formula	symmetry	system	experimental value	functional	remark	result
SrO2	Cmcm	+2.25% uniaxial strain along [001]	-	TM	doubtful: it relaxed to a cell whose proportions differ from the given one's by over 8%	strain-induced change in total energy 3.824 meV/atom; applied uniaxial stress (σ > 0 for tension) 3.365 GPa
NiCo2Ga3	P4/mmm	-	-	DFT-PBEsol	-	lowest optical phonon frequency at Γ (imaginary shown as negative) 113.5 1/cm
cubic LuPd₄In	F-43m	-	-	DFT (LDA)	-	mean atomic volume 16.7 Å³ per atom
orthorhombic BaGeF₄	Amm2	-	-	DFT-PBEsol	-	ε(0) 10.4
hexagonal ScPtZn	P-62m	-	-	PET-MAD-S 1.6 (machine-learned potential)	-	formation enthalpy -1.02 eV/atom
tetragonal bismuth oxyselenide	I4/mmm	-1.5% biaxial strain parallel to (110)	unstrained Bi2O2Se (I4/mmm): volume 18.49 Å³/atom (diffraction)	DFT-PBEsol	-	mean atomic volume 17.8 Å³ per atom
Li3Sc3Ag3Al2Ga	Imm2	-1% biaxial strain in the (001) plane	-	r2SCAN+D3(BJ)-ATM	doubtful: the gap is so narrow that the bands may be crossed or inverted	calculated minimum direct energy gap 0.097 eV
monoclinic GaAlS₂Se	Cm	uniaxial strain ε = -2.4% along [010]	-	DD-PBE0	-	calculated minimum direct energy gap 3.248 eV
trigonal Ba₃HfZrTiO₉	P3m1	+1% biaxial strain parallel to (0001)	-	DFT-r2SCAN	without LO-TO splitting	highest optical phonon frequency at Γ 772 1/cm
monoclinic B₅P₂AsBi₂	C2	-	-	DFT-r2SCAN	-	crystallographic density Dx 6.704 g/cc; average nearest-neighbor distance 2.053 angstrom; lattice parameter along the a axis 11.02 angstrom; b-axis length 4.949 angstrom; c 7.787 angstrom; lattice angle β of the conventional cell 134.7 degrees
rock salt indium mononitride	-	-	InN (P63mc): volume 15.39 Å³/atom (diffraction)	DFT-HSE06	-	mean atomic volume 12.5 Å³ per atom
monoclinic Zr₂CrMn₂Fe	C2/m	-	-	DFT-PBEsol	doubtful	density of states within about 0.2 eV of the Fermi energy 0.914 states/eV per atom; degree of spin polarisation around EF 12.25 %; maximum local spin moment 1.242 μB